| crystal | symmetry | system | experimental value | theory | volume [Å³ per atom] |
|---|---|---|---|---|---|
| GaAl2P2As | I-4m2 | +1.5% uniaxial strain along [110] | - | rSCAN | 21.4 |
| RhAsSe | P2_13, no. 198 | - | - | PBEsol | 17.3 |
| L12 TiAl3 | Pm-3m | - | - | SCAN+rVV10 | 15.4 |
| RbAgZrF6 | P312, no. 149 | - | - | PBEsol | 20.1 |
| Mg3PdGa2Al3 | P-62m, no. 189 | - | - | rev-vdW-DF2 | 17.9 |
| CdZn2O3 | P3m1, no. 156 | - | - | TM | 13.3 |
| SnPtS3Te | Pm | - | - | rVV10 | 23.7 |
| In4PAs2Sb | Pmm2 | - | - | PET-MAD-S 1.6 (machine-learned potential) | 29.2 |
| TiTaNbIr | F-43m, no. 216 | -1.5% equibiaxial strain in (001) | - | MS1 | 15.7 |
| In5Al2P4As3 | R3m, no. 160 | - | - | PET-OMAD-S+D3(BJ) (machine-learned potential) | 24.3 |
| MgCd3Te4 | P3m1, no. 156 | - | - | MACE-MPA-0 (machine-learned potential) | 36.3 |
| MoAlB4 | P6/mmm, no. 191 | uniaxial [1-100] strain of -0.8% | - | r2SCAN | 8.5 |
| Ir3Au | Cmmm | - | - | r2SCAN | 14.9 |
| CaO2 | C2/c, no. 15 | - | - | r2SCAN | 12.8 |
| α-AlF3 | - | - | volume = 10.90 Å³/atom (diffraction) | PET-OMAD-S (machine-learned potential) | 11.2 |
| GaSBr | C2/m, no. 12 | - | - | PET-OMat-S+D3(BJ) (machine-learned potential) | 25.9 |
| AcSBr | P4/nmm, no. 129 | - | - | HSE06 | 31.9 |
| MgAg2GeS4 | P-42m, no. 111 | - | - | r2SCAN | 22.3 |
| La2O2S | Pnnm | - | La2O2S (P-3m1): volume = 19.70 Å³/atom (diffraction) | PBEsol | 19.2 |
| Si3Ge4 | R-3m, no. 166 | - | - | PBEsol | 21.5 |
| K3RbBeAs2 | R3m | - | - | r2SCAN | 35.4 |
| Sn4PbSeTe4 | R3m, no. 160 | - | - | SevenNet-0 (machine-learned potential) | 32.4 |
| Ag5Al | P4/mmm | - | - | MS-B86bl | 16.8 |
| BeHg3Te3S | R3m, no. 160 | - | - | PET-OMat-S (machine-learned potential) | 30.3 |